First-principles data

Compound, Symmetry, Case, experimental value, Method, Remark, Result
In2GaAlSb4, I-4, -, -, DFT-r2SCAN, -, calculated minimum direct band gap 0.575 eV
KInSe2, "P-3m1, No. 164", -, "KInSe2 (C2/c): band gap 2.71 eV (film, UV/visible spectroscopy)", DFT-PBEsol, -, calculated electronic band gap 1.17 eV
MgZnYSi2, "Pmmm, No. 47", -, -, DFT-PBEsol, doubtful: the cell and its end members may not have kept one structure, energy relative to the composition-weighted average of Mg2YSi2 and Zn2YSi2 in their P4/mmm forms -17.96 meV/atom
RbPN2, "Fd-3m, No. 227", -, -, HSE06+BSE, -, refractive index at 589 nm including excitonic effects 2.093
RbCs4AuP2, "R-3m, No. 166", -, -, HSE03, -, calculated electronic band gap 1.11 eV
NiSn, P63/mmc, -, -, DFT (LDA), -, lowest zone-center optical phonon frequency (negative if imaginary) 145.7 cm^-1
HfZrV10, "C2/m, No. 12", +0.8% equibiaxial strain in (001), -, r2SCAN+SOC, -, electronic density of states near the Fermi level (within about 0.4 eV) 1.559 states/eV per atom
Ti2RuMoN4, P-6m2, -, -, PET-OMAD-S (machine-learned potential), -, enthalpy of formation -0.86 eV/atom
LaPdAl, "P-6m2, No. 187", -, -, DFT-r2SCAN, -, enthalpy of formation -0.75 eV/atom
CuRh2Al, "Fm-3m, No. 225", -, -, DFT (LDA), without LO-TO splitting, maximum zone-center phonon frequency (no LO-TO splitting) 314 cm^-1
LaTaO4, "Cmc2_1, No. 36", -3.6% equibiaxial strain in (010), unstrained LaTaO4 (Cmc21): volume 13.61 Å³/atom (diffraction), DFT-PBEsol, -, average volume per atom 13.1 Å3/atom
ZrGa2Al, "I-4m2, No. 119", -, -, SevenNet-l3i5 (machine-learned potential), -, elastic stiffness coefficient c44 33.99 GPa; isotropic Poisson ratio (VRH) 0.353; polycrystalline longitudinal sound velocity 5.081 km/s; isotropic aggregate V_S 2.420 km/s; Debye temperature Θ_D from the average sound velocity 311.8 K
alpha-Bi2O3, "P2_1/c, No. 14", under 5 GPa, -, DFT-r2SCAN, -, longest center-to-vertex distance in the O coordination polyhedron 2.512 Å; ΔV/V -6.888 %
HfZrTi2As2, I4mm, at 2.5 GPa, -, DFT-r2SCAN, -, ΔV/V -1.631 %
Mg4Cu3AgAl4, P2/m, -, -, r2SCAN+rVV10, -, average volume per atom 16.1 Å3/atom
WZ InP, -, uniaxial strain ε = -1.6% along [11-20], "unstrained InP (zincblende, F-43m): highest zone-centre phonon 308.2 cm⁻¹ (4.2 K, quoted from earlier work)", DFT-PBEsol, without LO-TO splitting, maximum zone-center phonon frequency (no LO-TO splitting) 329 cm^-1
Cu2SiS2Te, Imm2, at 12 GPa, -, DFT-PBEsol, doubtful, low-frequency dielectric constant 12.3
Ga2AlB2N5, "Imm2, No. 44", -, -, DFT-HSE06, -, calculated minimum direct band gap 4.203 eV
WMoC2, "Amm2, No. 38", -, -, DFT-PBEsol, -, λ 0.163; mean free path of electrons at room temperature 23.29 nm
InAl2BP4, "R3m, No. 160", -, -, LAK, doubtful: it includes the strain energy of another functional's geometry, enthalpy of formation -0.33 eV/atom
MgBePb2P2As2, "P1, No. 1", -, -, DFT (LDA), doubtful: it includes the strain energy of another functional's geometry, enthalpy of formation -0.05 eV/atom
BeZnSe2, "Pmc2_1, No. 26", -, -, r2SCAN+rVV10, doubtful: it includes the strain energy of another functional's geometry, enthalpy of formation -0.86 eV/atom
Sn2SSeTe2, "C2, No. 5", -, -, DFT-r2SCAN, doubtful: it includes the strain energy of another functional's geometry, enthalpy of formation -0.23 eV/atom
Cs2ScAlTe4, "C2, No. 5", +3% equibiaxial strain in (001), -, DFT (LDA), -, average volume per atom 40.2 Å3/atom
AgIn2, "R-3m, No. 166", -, -, DFT-HSE06, -, enthalpy of formation 0.03 eV/atom
IrInO4, "I4_1md, No. 109", -, -, DFT-HSE06, -, average volume per atom 11.6 Å3/atom
SrLiBi, "P6_3/mmc, No. 194", -, -, DFT-PBEsol, -, Debye temperature Θ_D from the average sound velocity 227.7 K
Pt2GeSi, "Cm, No. 8", -, -, DFT-PBEsol, -, compression modulus 164 GPa
RbCO3, R-3c, -, -, DFT-HSE06, without LO-TO splitting, maximum zone-center phonon frequency (no LO-TO splitting) 1460 cm^-1
Ag2GeS3, "Cc, No. 9", "+1% (010) biaxial strain, out-of-plane dimension fixed", -, DFT-PBEsol, without LO-TO splitting, maximum zone-center phonon frequency (no LO-TO splitting) 392 cm^-1
LaCo3Pd2, "Cmmm, No. 65", uniaxial strain ε = -2% along [010], -, PBEsol+DMFT, -, maximum long-time d-shell magnetic moment in the paramagnetic phase 1.229 Bohr magnetons; largest instantaneous d-shell magnetic moment 1.729 Bohr magnetons; mass enhancement m*/m 3.466
CaInAlF6, P312, -, -, DFT-PBEsol, -, enthalpy of formation -3.22 eV/atom